| crystal | symmetry | system | observed | functional | volume per atom [Å^3/atom] |
|---|---|---|---|---|---|
| SrAgO2 | Cmcm | - | - | r2SCAN | 16 |
| B1 lithium chloride | - | - | volume = 17.00 Å³/atom (diffraction) | r2SCAN | 17 |
| YCoGa2 | Cmcm | - | - | r2SCAN | 17 |
| KNbO2 | R-3m | - | - | r2SCAN+rVV10 | 13 |
| K2NaSbS3 | Cc | - | - | r2SCAN | 28 |
| B2 iron rhodium | - | - | volume = 13.41 Å³/atom (diffraction) | PBE | 13 |
| Na2VIO7 | P-1 | - | - | r2SCAN+U | 12 |
| Li2BaAs2 | I4/mmm | - | - | PBE | 22 |
| divanadium hydride (V2H) | P42/m | - | - | r2SCAN | 10 |
| aluminium selenide (Al2Se3) | Cc | - | volume = 24.63 Å³/atom (diffraction) | HSEsol | 24 |
| CsAuO2 | Im-3m | - | - | r2SCAN | 21 |
| SrZnAl2Si | I4mm | - | - | PBE | 20 |
| Ba4Bi4O11 | P-1 | - | - | r2SCAN | 18 |
| beryllium carbonate (BeCO3) | P-6 | - | - | PBE | 20 |
| UO2(OH)2·H2O | Pnc2 | no spin | - | r2SCAN+rVV10 | 11 |
| Li2BaSiSe4 | I-42m | - | - | r2SCAN+rVV10 | 25 |
| Eu2PO3N | P-1 | - | - | r2SCAN+rVV10 | 14 |
| IrF9 | P-3m1 | - | - | PBE | 22 |
| K2InCl3 | Cmmm | - | - | r2SCAN+rVV10 | 26 |
| LuBi(BO3)2 | P-1 | - | - | PBEsol | 12 |
| LaYCu2Te4 | C2/m | - | - | PBEsol | 27 |
| ZrSnSe3 | Pnma | - | - | r2SCAN+rVV10 | 27 |
| Zr8O | Fm-3m | - | - | r2SCAN | 21 |
| Rb2AgVS4 | Fddd | - | volume = 28.16 Å³/atom (diffraction) | PBE | 30 |